First-principles data

Within r²SCAN, TiMoN2 in P-6m2, no. 187 (biaxially strained by -0.5% in the (0001) plane) is found to have an εzz (z normal to the (0001) plane) of 0.466 %. ordered ZnSe0.5Te0.5 in R3m, no. 160 (biaxially strained by -2.4% in the (0001) plane) was studied in PET-MAD-S 1.6 (machine-learned potential), where its strain energy equals 10.37 meV atom⁻¹ and its average in-plane stress (σxx + σyy)/2 (tensile > 0) equals -2.829 GPa. Within Stillinger-Weber (force field), Hg4SSe2Te in Amm2, no. 38 is found to have a B0 of 52 GPa. Within GGA-PBE, Sc2InN3 in C2/m, no. 12 is found to have a unit-cell edge length a of 16.76 Å, a b-axis length of 3.240 Å, a unit-cell edge length c of 5.612 Å, a ρ_calc of 5.694 g/cm3, a ⟨dNN⟩ of 2.253 Å and a cell angle beta (conventional cell) of 109.1 °. Within RPBE+D3+SOC, an isolated sheet of GaTe is found to have an electron affinity χ of 3.59 eV. InPbSi in P63/mmc, no. 194 was studied in PET-MAD-S 1.6 (machine-learned potential), where its volume equals 24.7 Å³ per atom. Within MACE-MPA-0 (machine-learned potential), TiAlO3 in R3c is found to have a volume of 9.6 Å³ per atom. Within PW91, Mn2CoNiSb2 in R3m, no. 160 (pressurized to 6 GPa) is found to have a near-Fermi-level density of states (DOS, window half-width ≈ 0.2 eV) of 0.337 states/eV per atom, a spin polarization near the Fermi level of 98.01 % and a highest spin magnetic moment among all atomic sites of 3.363 Bohr magnetons. A sheet of CdBrI was studied in GGA-PBEsol, where its unit-cell edge length a equals 4.106 Å, its ⟨dNN⟩ equals 2.854 Å, its vertical height h between the lowest and highest atoms equals 3.256 Å, its minimum distance from I to its nearest neighbors equals 2.948 Å and its first-shell I bond distance (max.) equals 2.948 Å. Within GGA-PBEsol, ordered NiSi0.25Ge0.75 in Pm, no. 6 (under biaxial strain of -2.25% in the (010) plane, other dimensions fixed) is found to have a near-Fermi-level density of states (DOS, window half-width ≈ 0.2 eV) of 0.261 states/eV per atom, a strain energy of 14.66 meV atom⁻¹ and an average in-plane stress (σxx + σyy)/2 (tensile > 0) of -8.350 GPa. An isolated sheet of BiScSTe2 (under an in-plane biaxial strain of +3%) was studied in GGA-PBE (remark: doubtful), where its ionization energy equals 6.09 eV. Within SCAN, MgSnGe2Sb4 in Cm, no. 8 (uniaxially strained by +3% along [010]) is found to have a calculated E_gap of 0.00 eV. Within GGA-PBE, wurtzite BN is found to have a B0 of 371 GPa. Measurements on it find a bulk modulus of 375 GPa (synchrotron powder diffraction in a diamond anvil cell to 66 GPa). MgAl2O4 in Imma was studied in MACE-MPA-0 (machine-learned potential), where its volume equals 9.6 Å³ per atom. In experiments on MgAl2O4 (Fd-3m), the volume is 9.87 Å³/atom (diffraction). NbZr2SiO8 in P-4m2 (on the lattice of NbZr2TiO8) was studied in GGA-PBE (remark: doubtful), where its near-Fermi-level density of states (DOS, window half-width ≈ 0.4 eV) equals 0.215 states/eV per atom. Within DFT-LDA, ordered Sc0.5Al0.5N in R3m, no. 160 is found to have an enthalpy of formation of -1.71 eV atom⁻¹. Within GGA-PBE, a sheet of ZrTe2 is found to have a lowest zone-center optical phonon frequency (negative if imaginary) of 94.85 1/cm. Pd3Au3Al2 in R-3m was studied in GGA-PBE, where its calculated E_gap equals 0.00 eV. ordered LiCl0.75Br0.25 in C2/m, no. 12 (biaxially strained by +1.5% in the (001) plane) was studied in HSE06@PBE, where its calculated lowest direct band-gap energy E_dir equals 6.763 eV. Within r²SCAN, MnFe3P4O16 in Pm, no. 6 is found to have a total magnetic moment per atom of 0.04 Bohr magnetons per atom. Cu2CdZn2O5 in R3m was studied in MACE-MPA-0 (machine-learned potential), where its lowest zone-center optical phonon frequency (negative if imaginary) equals 35.04 1/cm. PtRu5 in Pmmm, no. 47 was studied in PET-OMat-S (machine-learned potential), where its GH equals 170.0 GPa and its aggregate Young's modulus Y (VRH) equals 425.2 GPa. Ir2Cu in I4/mcm, no. 140 (cell parameters taken from Al2Cu) was studied in GGA-PBEsol, where its c-axis resistivity scaling figure of merit (ρ0λ) equals 6.984 10⁻¹⁶ Ω m². Within PET-OMAD-S (machine-learned potential), SrCu2PbSe4 in Ama2 (remark: without LO-TO splitting) is found to have a highest-frequency Γ mode without LO–TO splitting of 215 1/cm.